First-principles data

According to PBE, Bi$_2$Sr$_2$O$_5$ (P2$_1$/c) (in the unit cell of Ba$_2$Bi$_2$O$_5$) has a mean electron mass of 1.05 m_e.

At the PET-OMat-S+D3(BJ) (machine-learned potential) level, AlB$_3$N$_4$ (Imm2) shows a volume of 9.7 Å³/atom.

As measured, GaSb (F-43m) has a highest zone-centre phonon of 226 cm⁻¹ (by Raman scattering, on a bulk sample). At the PBEsol level, wurtzite GaSb (P63mc) (remark: without LO-TO splitting) shows a top optical phonon of 222 cm-1.

At the PBE level, Sn$_2$PbCaO$_6$ (Amm2) (pressure: 4 GPa) shows a volume of 13.3 Å³/atom.